1. monoclinic Ti3O5(OH)2 in C2/m, no. 12: DFT-PBEsol cell length a 15.943 Å, c lattice constant 9.376 Å, interaxial angle β 99.55 deg
2. 3C-SiC: OFR2 cell length a 4.370 Å [expt.: a = 4.348 Å (β (sphalerite), 298 K)]
3. rocksalt SrSe in Fm-3m, no. 225: revTPSS cell length a 6.271 Å [expt.: a = 6.23 Å (cF8)]
4. spinel FeCr2S4 in Fd-3m: PBE+D3 (remark: D3 may have made this false) cell length a 9.899 Å [expt.: a = 9.966 Å (daubreeite, spinel type, 298 K, X-ray diffraction)]
5. fcc Ir: BEEF-vdW cell length a 3.883 Å [expt.: a = 3.84 Å (fcc, 298 K)]
6. SbAs in R3m: HSEsol cell length a 4.017 Å, c lattice constant 10.788 Å [expt.: a = 4.066, c = 10.889 Å (single crystal, 295 K, single-crystal X-ray diffraction)]
7. orthorhombic Ba5(BO3)3F in Pnma, no. 62: r2SCANh cell length a 7.624 Å, unit-cell parameter b 14.817 Å, c lattice constant 10.289 Å [expt.: a = 7.608, b = 14.83, c = 10.287 Å (293 K, diffraction, on the paper's own axes)]
8. Ruddlesden–Popper Sr3Ti2O7 in I4/mmm, no. 139: PBE+D3 cell length a 3.904 Å, c lattice constant 20.315 Å [expt.: a = 3.9 Å (Ruddlesden-Popper n=2)]
9. cubic GdIn3 in Pm-3m, no. 221: rev-vdW-DF2 cell length a 4.634 Å [expt.: a = 4.606 Å (powder, 297 K, X-ray diffraction)]
10. cubic YB6 in Pm-3m, no. 221: optB86b-vdW cell length a 4.094 Å [expt.: a = 4.102 Å (CaB6 type, single crystal, X-ray diffraction)]
11. Heusler Mn2VAl in Fm-3m: DFT-PBE cell length a 5.813 Å [expt.: a = 5.897 Å (L2_1)]
12. CoGa3 in P42/mnm: vdW-DF3-opt2 cell length a 6.229 Å, c lattice constant 6.436 Å [expt.: a = 6.23, c = 6.431 Å]
13. hexagonal FeGe: AM05 cell length a 4.893 Å, c lattice constant 3.977 Å [expt.: a = 4.998, c = 4.051 Å (single crystal, 293 K, single-crystal X-ray diffraction)]
14. δ-MoN in P6_3mc, no. 186: revPBE cell length a 5.767 Å, c lattice constant 5.679 Å [expt.: a = 5.725, c = 5.608 Å (hexagonal, N superlattice)]
15. trigonal Pd2In3 in P-3m1, no. 164: BLYP cell length a 4.750 Å, c lattice constant 5.754 Å [expt.: a = 4.52, c = 5.49 Å (D5_13)]
16. monoclinic Pb3BiV3O12 in Cc, no. 9: r2SCANh cell length a 10.780 Å, unit-cell parameter b 15.239 Å, c lattice constant 9.327 Å, interaxial angle β 125.29 deg
17. graphite (C) in P6_3/mmc, no. 194: optB88-vdW cell length a 2.466 Å, c lattice constant 6.708 Å [expt.: a = 2.46, c = 6.71 Å (hexagonal)]
18. CdGeP2 chalcopyrite: r2SCAN+D3 cell length a 5.732 Å, c lattice constant 10.769 Å [expt.: a = 5.741, c = 10.775 Å (chalcopyrite, 298 K)]
19. cubic Ni2NbAl in Fm-3m, no. 225: DFT (LDA) cell length a 5.874 Å [expt.: a = 5.976 Å (experimental value quoted from da Rocha et al.)]
20. monoclinic KCu4AsS4 in P2_1, no. 4: vdW-DF2 (remark: it relaxed far from the starting structure) cell length a 6.725 Å, unit-cell parameter b 6.764 Å, c lattice constant 10.267 Å, interaxial angle β 103.48 deg
21. orthorhombic Ba2In2Se5 in Pbca, no. 61: DFT-PBEsol cell length a 12.217 Å, unit-cell parameter b 13.531 Å, c lattice constant 13.102 Å [expt.: a = 12.225, b = 13.657, c = 13.182 Å (diffraction, on the paper's own axes)]
22. CsCl-type TmAu in Pm-3m, no. 221: SCAN cell length a 3.488 Å [expt.: a = 3.516 Å (CsCl type, 298 K)]
23. Tm2CdS4 thiospinel: SCAN cell length a 11.074 Å [expt.: a = 11.085 Å (spinel)]
24. yellow-phase CsSnI3 in Pnma: rVV10 cell length a 10.447 Å, unit-cell parameter b 4.770 Å, c lattice constant 17.707 Å [expt.: a = 10.35, b = 4.763, c = 17.684 Å (300 K, diffraction, on the paper's own axes)]
25. o-SiP: MS2 cell length a 3.511 Å, unit-cell parameter b 20.483 Å, c lattice constant 14.925 Å [expt.: a = 3.526, b = 20.563, c = 13.666 Å (single crystal, 293 K, single-crystal X-ray diffraction, on the paper's own axes)]
26. crocoite (PbCrO4): vdW-DF2 cell length a 7.054 Å, unit-cell parameter b 7.657 Å, c lattice constant 8.956 Å, interaxial angle β 127.24 deg [expt.: b = 7.438 Å (single crystal, single-crystal X-ray diffraction, on the paper's own axes)]
27. B1 RbH: r2SCAN+rVV10 cell length a 5.948 Å [expt.: a = 6.037 Å (X-ray diffraction)]
28. orthorhombic Os2Si3 in Pbcn, no. 60: HSEsol cell length a 11.072 Å, unit-cell parameter b 8.901 Å, c lattice constant 5.542 Å [expt.: a = 11.094, b = 8.927, c = 5.551 Å (diffraction, on the paper's own axes)]
29. monoclinic CaV2O6 in C2/m, no. 12: optB86b-vdW cell length a 9.886 Å, unit-cell parameter b 3.642 Å, c lattice constant 7.139 Å, interaxial angle β 104.67 deg [expt.: a = 10.063, b = 3.674, c = 7.04 Å (powder, synchrotron X-ray diffraction, on the paper's own axes)]
30. tetragonal BaO2 in I4/mmm: HSE06+D3 cell length a 3.764 Å, c lattice constant 6.763 Å [expt.: a = 5.351 Å (tetragonal)]
31. hexagonal ZrIrSn in P-62c, no. 190: revPBE cell length a 7.421 Å, c lattice constant 7.440 Å [expt.: a = 7.321, c = 7.322 Å (single crystal, single-crystal X-ray diffraction)]
32. ferberite (FeWO4) in P2/c: BEEF-vdW cell length a 4.741 Å, unit-cell parameter b 5.789 Å, c lattice constant 5.006 Å, interaxial angle β 89.27 deg [expt.: a = 4.742, b = 5.722, c = 4.971 Å (synchrotron powder XRD, on the paper's own axes)]